r2SCAN meta-GGA run on Mg2LaPt2 (I4/mmm), Co substituting for Pt, 1 in 10 finished: D(E) averaged from about 0.4 eV below to about 0.4 eV above EF = 0.496 states/eV per atom
WC run on lithium copper aluminum selenide (LiCuAl₂Se₄) (I4̄2m), Ge(Al), 1 out of 8 (remark: doubtful) finished: total magnetic moment per cell = 0.041 μ_B, max. atomic spin moment ms = 0.004 μ_B
DFT (PBEsol) run on AgNbO₃ (silver niobium oxide) (P2₁/c) finished: volume = 12.0 Å3/atom [lab value: AgNbO3 (Pbcm): volume 12.15 Å³/atom (292 K, diffraction)]
DFT (PBEsol) run on GaIn₂SeTe₂ (I4mm) finished: lowest ω_opt(Γ) (< 0 if imaginary) = 32.77 1/cm
DFT (PBEsol) run on Ag5Ga4 (I4/mmm), (110) surface, 14.0 Å film finished: calculated energy band gap = 0.00 eV
r²SCAN+rVV10 run on RuNiCu₉Al intermetallic (P3m1), V(Cu)× (next to 8 Cu), 36-atom cell, μi = μi(pure element) finished: defect formation enthalpy ΔHf = 1.13 eV
DFT-LDA run on MgZnIn intermetallic (P6̄m2), (112̄0) facet, 11.6 Å thick layer (remark: doubtful: it includes the strain energy of another functional's geometry) finished: specific surface energy = 0.77 J m⁻²
WC run on ZrV₂Ga₄ intermetallic (I4/mmm) finished: D(E) averaged from about 0.4 eV below to about 0.4 eV above EF = 0.498 states/eV per atom
r²SCAN+D3(BJ) run on NaC (sodium carbide) (Immm), (010) facet, 8.1 Å thick layer finished: E_vac − E_CBM = 1.88 eV
DFT (PBEsol) run on Ca3Pt6B2Si (C2/m), neutral B interstitial, 36-atom cell, from the pure elements finished: defect formation enthalpy ΔHf = 2.15 eV
DFT-LDA run on potassium silver ruthenium fluoride (KAgRuF₆) (P312), Heᵢ×, periodic cell with 27 atoms finished: total magnetic moment per cell = 6 μ_B
DFT (PBEsol) run on NiO₆SrTe (P312), Arᵢ×, 27-atom cell, μi = μi(pure element) finished: defect formation enthalpy ΔHf = 3.68 eV
DFT (PBEsol) run on hafnium tantalum vanadium carbide (HfTaVC₂) (R3m) finished: D(E) averaged from about 0.2 eV below to about 0.2 eV above EF = 0.448 states/eV per atom
r2SCAN meta-GGA run on ordered In₀.₆Ga₀.₄P (C2), (100) facet, 18.0 Å thick layer finished: specific surface energy = 1.22 J m⁻²
r2SCAN meta-GGA run on MgLaSn intermetallic (P6̄2m), Zr(La), 1 out of 9 finished: cell length a = 7.910 Å, lattice constant c = 4.626 Å, mean dopant-site bond length (CN = 11) = 3.393 Å, ΔV_atom/V_atom = -2.761 %
rVV10 run on zirconium tungsten molybdenum sulfide (ZrWMo₂S₈) (P3m1), Bi(Mo) (site 2 of 2), 1 out of 8 finished: substitution energy = 5.00 eV
DFT (PBEsol) run on Cs3PoSe (P-6), Sb substituting for Po (site 2 of 2), 1 in 6 finished: total magnetic moment per cell = 1 μ_B, max. atomic spin moment ms = 0.671 μ_B
DFT (PBEsol) run on HfFeB4 (Cmmm) finished: D(E) averaged from about 0.4 eV below to about 0.4 eV above EF = 0.346 states/eV per atom
HSE06 hybrid DFT run on MnFeAl2, (110) film, about 8 Å thick, with In for the outermost Al (remark: doubtful) finished: work function φ = 4.11 eV
HSE06 hybrid DFT run on Ti6Ir7Al16 (Fm-3m) (remark: doubtful) finished: D(E) averaged from about 0.4 eV below to about 0.4 eV above EF = 0.406 states/eV per atom
revPBE0 run on F₅H₂K₂MnO (P2₁/m) (remark: not the ground state) finished: calculated HOMO-LUMO gap = 4.066 eV, max. atomic spin moment ms = 3.462 μ_B
HISS run on La2Pd6Zn (P-3m1), neutral La vacancy, 27-atom cell finished: D(E) averaged from about 0.4 eV below to about 0.4 eV above EF = 0.214 states/eV per atom
MVS run on scandium selenide (Sc₆Se₅) (C2/m), (110) facet, 10.8 Å thick layer finished: work function φ = 2.97 eV
r2SCAN meta-GGA run on GeO₈SrV₂ (C2/m) finished: enthalpy of formation = -2.61 eV per atom
optPBE-vdW run on Ca₃Au₈Sn₃ intermetallic (P1̄), V(Ca)× (next to 11 Au and 5 Sn), 28-atom cell, μi = μi(pure element) (remark: doubtful: it includes the strain energy of another functional's geometry) finished: defect formation enthalpy ΔHf = 2.85 eV
r2SCAN meta-GGA run on CaYPt₂ intermetallic (P4/mmm), (110) facet, 12.2 Å thick layer (remark: doubtful) finished: D(E) averaged from about 0.2 eV below to about 0.2 eV above EF = 0.515 states/eV per atom
r2SCAN meta-GGA run on 6R-tantalum diselenide, Mn(Ta) (site 2 of 2), 1 out of 8 finished: D(E) averaged from about 0.4 eV below to about 0.4 eV above EF = 0.413 states/eV per atom, spin polarization ratio near the Fermi energy = -11.29 %, total magnetic moment per cell = 2.881 μ_B, max. atomic spin moment ms = 3.643 μ_B
r²SCAN+D3(BJ) run on Ag₂O₆TeZn₂ (C2/m), (010) facet, 9.2 Å thick layer finished: calculated energy band gap = 1.32 eV
DFT-LDA run on GeO₄Ti (I4̄m2), (100) facet, 7.4 Å thick layer finished: E_vac − E_CBM = 4.67 eV
r2SCAN meta-GGA run on HfSbTe (C2/m), V(Hf)×, periodic cell with 30 atoms finished: mean radial shift ⟨Δr⟩ of the defect's first neighbours (negative if inward) = 0.002 Å, maximum host-atom displacement = 0.127 Å
r²SCAN+SOC run on Pt₈PdAl₂ intermetallic (C2/m), (001) facet, 5.9 Å thick layer finished: calculated energy band gap = 0.00 eV
HISS run on LaPt2Zn3 (P6/mmm), Ag substituting for Zn, 1 in 18 finished: D(E) averaged from about 0.4 eV below to about 0.4 eV above EF = 0.337 states/eV per atom